Calculated properties

compound, symmetry, case, functional, remark, ω_max(Γ) [cm⁻¹], experiment
K2Na2OSe, "P4mm, No. 99", "under biaxial strain of +1.6% in the (100) plane, other dimensions fixed", DFT-r2SCAN, without LO-TO splitting, 254, -
Nb3Zn, "Pm-3m, No. 221", -, DFT-HSE06, without LO-TO splitting, 242, -
Sc3GaN4, Cmmm, -, DFT-PBEsol, without LO-TO splitting, 664, -
Na3YP2O8, "C2/m, No. 12", -, DFT-r2SCAN, without LO-TO splitting, 1151, -
Zr4P2Se3S, "Pm, No. 6", -, r2SCAN+D3(BJ), without LO-TO splitting, 382, -
NbZrTa2Ge2, I4mm, -, PET-MAD-S 1.6 (machine-learned potential), without LO-TO splitting, 260, -
Ge7C, "Amm2, No. 38", -1.6% equibiaxial strain in (001), DFT-r2SCAN, without LO-TO splitting, 547, -
BaSn2S3, "I4/mmm, No. 139", -, PET-OMAD-S (machine-learned potential), without LO-TO splitting, 223, -
rock-salt ScN, -, uniaxially strained by +1.5% along [111], DFT-PBEsol, without LO-TO splitting, 300, "ScN (Fm-3m): highest zone-centre phonon = 340.7 cm⁻¹ (film, spectroscopic ellipsometry)"
Al4NAs3, "Pmm2, No. 25", -, GFN1-xTB (tight binding), without LO-TO splitting, 495, -
Mo2Si2C, "P6_3/mmc, No. 194", -, DFT-PBEsol, without LO-TO splitting, 617, -
Cu3AsSe4, "P-43m, No. 215", external pressure of 1 GPa, DFT-r2SCAN, without LO-TO splitting, 219, -